Simulation summary

With HSE06, we obtain for KAgO2 (space group Pmmm) (-1% biaxial strain in the (001) plane) a me* of 0.72 mₑ. With r²SCAN0, we obtain for Br1 I2 Pt1 (space group C2/c) ((001) plane strained biaxially by +2%, remaining dimensions unchanged) a computed lowest direct band-gap energy E_dir of 1.883 eV. With rev-vdW-DF2, we obtain for S3 Se7 V2 Zr3 (space group P3m1) a V/N of 22.0 Å³/atom. Calculations on C5H8S3 (space group C2/c) with HSE06+BSE yield an electron–hole binding energy of the lowest direct excitonic state of 2.341 eV and an energy of the first bright exciton of 2.609 eV. Calculations on Zr4Te5S (space group C2/m) (+1.5% biaxial strain in the (010) plane) with PET-OMAD-S (machine-learned potential) yield a strain energy of 3.903 meV/atom and an average in-plane stress (tensile positive) of 1.536 GPa. With PBEsol+DMFT, we obtain for F6 Pd1 Zr1 (space group R-3) (at 1.5 GPa) a max. long-lived d moment (PM state) of 1.846 μ_B and a largest instantaneous d-shell moment m_inst of 1.885 μ_B. With LDA, we obtain for Br6 Na2 Ta1 (space group Fm-3m) (remark: doubtful: it includes the strain energy of another functional's geometry) a formation energy per atom of -1.32 eV/atom. Calculations on Ca1 Pd1 Sn1 (space group P2_1/c) with PBEsol yield a ρ of 6.304 g/cm^3, an average nearest-neighbor distance of 2.722 Å, a lattice parameter along the a axis of 6.294 Å, a length of lattice vector b of 6.232 Å, a c of 7.969 Å and a lattice angle β of the conventional cell of 116.6 °. Calculations on Mn3Si (space group Fm-3m) with r2SCAN (remark: doubtful: the run may have ended in a false, metastable or unconverged electronic or spin state) yield a total magnetic moment per atom of 0.75 μB per atom. Calculations on In6Ga2N (space group Fm-3m) with HSE06 yield a lowest optical-branch frequency at the BZ center (negative for an imaginary mode) of -39.14 cm⁻¹. With HISS, we obtain for Cd3Sn2Se2Te3 (space group C2/m) (-1.5% biaxial strain in the (001) plane) a computed band gap of 0.00 eV. Calculations on Ca1 Fe1 O6 Ra1 Sr1 (space group F-43m) with HSE06 yield a density of states within about 0.2 eV of the Fermi energy of 0.302 states/eV per atom, a near-EF spin polarization of -100 % and a max. atomic spin moment ms of 2.634 μ_B. Calculations on Cu4CdSi2S7 (space group C2) with TASK yield a me* of 0.31 mₑ. With optPBE-vdW, we obtain for Co1 Fe1 Mn1 Ni1 (space group R3m) (+1.5% (0001) biaxial strain) a total magnetic moment per atom of 0.86 μB per atom. Measurements on unstrained Co1 Fe1 Mn1 Ni1 (fcc, Fm-3m) find a saturation moment per atom of 0.19 μB (as-cast, not at 0 K). Calculations on Fe1 Pd7 (space group Fm-3m) (+2.25% (110) biaxial strain) with MEAM (force field) yield a V/N of 14.8 Å³/atom. With r2SCAN, we obtain for Al2 Co1 Cu3 Hf2 (space group P3m1) (+0.8% uniaxial strain parallel to [11-20]) a density of states within about 0.2 eV of the Fermi energy of 0.485 states/eV per atom, a strain energy of 0.657 meV/atom and an applied uniaxial stress (σ > 0 for tension) of 1.713 GPa. Calculations on Ag2 Mg1 S4 Sn1 (space group P-42m) with SOGGA yield a computed band gap of 0.45 eV. Calculations on cassiterite (SnO2) with rigid-ion Morse (force field) yield a V/N of 12.0 Å³/atom. Measurements on it find a volume of 11.92 Å³/atom (diffraction). With rMS-RPBEl, we obtain for Cr2FeGaN (space group P4/mmm) (+2.4% biaxial strain in the (001) plane, other dimensions held) (remark: doubtful) a density of states within about 0.2 eV of the Fermi energy of 0.730 states/eV per atom, a near-EF spin polarization of -36.26 %, a max. atomic spin moment ms of 2.356 μ_B, a strain energy of 15.99 meV/atom and an average in-plane stress (tensile positive) of 7.711 GPa. Calculations on O6 Pb2 Sn1 Zr1 (space group Pmm2) with BLYP yield a computed lowest direct band-gap energy E_dir of 2.917 eV. With HISS, we obtain for C1 Co1 Ga1 Mo1 (space group P-6m2) a relative total energy (P-3m1 phase taken as zero) of 37.07 meV/atom. Calculations on C12H11Cl3CoN6 (space group P-1) (at 1 GPa) with r²SCAN+D3(BJ) yield a lowest optical-branch frequency at the BZ center (negative for an imaginary mode) of 18.50 cm⁻¹. Calculations on As2 Hf6 Si1 (space group P3) with PBEsol yield a density of states within about 0.4 eV of the Fermi energy of 0.457 states/eV per atom. Calculations on L10 TiIr (-0.8% uniaxial strain parallel to [001]) with r2SCAN yield an average transverse strain of 0.292 %.